{"formula": "(100)-oriented SrNi2P2 surface", "sg": "I4/mmm", "case": "7.8 Å film", "experiment": "bulk SrNi2P2 (Immm): band gap = 0 eV (a metal, no gap)", "xc": "HISS", "calculated band-gap energy [eV]": 0.00}
{"formula": "(010)-oriented Sn5Se6 surface", "sg": "C2/m", "case": "6.1 Å film", "xc": "PBEsol", "remark": "doubtful", "N(E) within ~0.2 eV of EF [states/eV per atom]": 0.516}
{"formula": "Mo2SSeTe2", "case": "neutral missing Te atom (v_Te) (site 2 of 2) in a sheet, 36-atom cell", "xc": "TASK", "remark": "doubtful", "electron affinity [eV]": 4.07}
{"formula": "La2Ag3Cu2", "sg": "C2/m", "xc": "r²SCAN+SOC", "N(E) within ~0.4 eV of EF [states/eV per atom]": 0.593}
{"formula": "Cu2As2ClF9", "sg": "P1", "case": "middle pair", "xc": "LDA+U", "remark": "not the ground state; doubtful: it includes the strain energy of another functional's geometry", "pairwise interaction energy ΔE_int (positive = repulsive) [eV]": -0.275}
{"formula": "(110)-oriented TiTa2C2 surface", "sg": "C2/c", "case": "13.3 Å film", "xc": "r2SCAN", "average nearest-neighbor distance ⟨dNN⟩ [angstrom]": 2.094, "slab thickness d between the centres of the outermost atoms [angstrom]": 11.94, "shortest interatomic contact [angstrom]": 2.054}
{"formula": "V2Ir3Zn", "sg": "P4/mmm", "case": "(101) surface, 10.7 Å film", "xc": "r2SCAN", "average nearest-neighbor distance ⟨dNN⟩ [angstrom]": 2.499, "slab thickness d between the centres of the outermost atoms [angstrom]": 9.710, "shortest interatomic contact [angstrom]": 2.358}
{"formula": "(10-10)-oriented Nb2CuAl3 surface", "sg": "P63/mmc", "case": "8.8 Å film", "xc": "r²SCAN+rVV10", "electron work function [eV]": 4.28}